| formula | symmetry | system | theory | remark | result | observed |
|---|---|---|---|---|---|---|
| InGa<sub>4</sub>P<sub>2</sub>Sb<sub>3</sub> | R3m | - | PET-OMat-S (machine-learned potential) | without LO-TO splitting | ω<sub>max</sub>(Γ) 332 cm-1 | - |
| AlIn2P2As | I-4m2 | - | PBEsol | without LO-TO splitting | ω<sub>max</sub>(Γ) 395 cm-1 | - |
| h-boron nitride | P6<sub>3</sub>/mmc | +1.6% uniaxial strain along [1-100] | HSE06@PBE | - | theoretical lowest direct band-gap energy E<sub>dir</sub> 4.745 eV | BN (hexagonal (layered), P63/mmc): smallest direct gap 6.42 eV (film, 300 K, photocurrent excitation spectroscopy) |
| ordered PbS<sub>0.25</sub>Se<sub>0.75</sub> | R-3m | +2% uniaxial strain along [11-20] | PBEsol | - | atomic volume 28 Å3/atom | - |
| Al3P2Sb | P3m1 | - | PBEsol | - | formation energy from the elements -0.3 eV per atom | - |
| ordered MoS<sub>1.5</sub>Se<sub>0.5</sub> | P3m1 | -3% uniaxial strain along [1-100] | GFN1-xTB (tight binding) | doubtful: it relaxed to a cell whose proportions differ from the given one's by over 8%; without LO-TO splitting | ω<sub>max</sub>(Γ) 405 cm-1 | - |
| Fe<sub>2</sub>CoNi | P4/mmm | -1% biaxial strain in the (001) plane | PET-OMat-S (machine-learned potential) | - | energy difference ΔE with respect to the unstrained lattice 1.316 meV per atom; avg. in-plane stress (+ = tension) -1.732 GPa | - |
| ZrCl4 | P2/c | +2.4% biaxial strain in the (010) plane, other dimensions held | HSE06@PBE | - | theoretical energy band gap 5.2 eV | - |
| ordered Ta<sub>0.5</sub>Nb<sub>0.5</sub>N | Pmm2 | +1% biaxial strain in the (001) plane | PET-OMat-S (machine-learned potential) | - | atomic volume 11 Å3/atom | - |
| CsCNS | Pnma | - | RPBE | - | theoretical energy band gap 4.4 eV | - |
| MgCd<sub>2</sub>ZnSe<sub>4</sub> | R3m | - | HSE06 | - | theoretical lowest direct band-gap energy E<sub>dir</sub> 1.962 eV | - |
| Hf6Ni16Si7 | Fm-3m | - | PBE | - | atomic volume 13 Å3/atom | - |
| PbHfMoO6 | F-43m | - | PET-MAD-S 1.6 (machine-learned potential) | - | atomic volume 14 Å3/atom | - |
| BiRuLa2O6 | R3 | at 2.5 GPa | SCAN | - | D(E) averaged from about 0.2 eV below to about 0.2 eV above E<sub>F</sub> 0.340 states/eV per atom; spin polarisation near the Fermi level -100 %; largest local magnetic moment (spin contribution) 0.801 μ_B | - |
| Mo<sub>4</sub>Te<sub>3</sub> | R-3m | - | PBE | - | D(E) averaged from about 0.2 eV below to about 0.2 eV above E<sub>F</sub> 0.760 states/eV per atom | - |
| Nb<sub>2</sub>Mo<sub>4</sub>IrPt | Pm | +1.6% uniaxial strain along [010] | PET-OMAD-S (machine-learned potential) | - | energy difference ΔE with respect to the unstrained lattice 4.073 meV per atom; stress along the uniaxial loading direction (positive for tension) 5.190 GPa | - |
| ordered SnSe<sub>0.5</sub>Te<sub>0.5</sub> | P4/mmm | +2.25% biaxial strain in the (100) plane | MACE-MPA-0 (machine-learned potential) | - | energy difference ΔE with respect to the unstrained lattice 6.599 meV per atom; avg. in-plane stress (+ = tension) 1.525 GPa | - |
| SnSiC2 | P3m1 | P3m1 order with 12% unlike pairs | PBEsol | - | atomic volume 13 Å3/atom | - |
| ordered Ga<sub>0.5</sub>In<sub>0.5</sub>N | C2/m | - | WC | - | theoretical lowest direct band-gap energy E<sub>dir</sub> 0.461 eV | Ga0.5In0.5N (alloy, wurtzite, P63mc): band gap 1.75 eV (film, 295 K, optical absorption) |
| PbCd<sub>2</sub>F<sub>6</sub> | I4/mmm | - | BLYP | - | theoretical energy band gap 2.6 eV | - |
| Mn<sub>3</sub>FeP<sub>4</sub> | Pm | -0.75% biaxial strain in the (010) plane | PBE | - | atomic volume 12 Å3/atom | - |
| alpha-MnS | Fm-3m | at 3 GPa | r2SCAN+rVV10 | not the ground state | atomic volume 17 Å3/atom | MnS (Fm-3m) at ambient pressure: volume 17.82 Å³/atom (diffraction) |
| KScCd<sub>2</sub>F<sub>8</sub> | Cm | +0.75% uniaxial strain along [010] | PBE | - | atomic volume 20 Å3/atom | - |
| SnCdO<sub>2</sub> | Aem2 | on the lattice of SnGeO2 | rev-vdW-DF2 | - | effective mass of electrons 0.82 m₀ | - |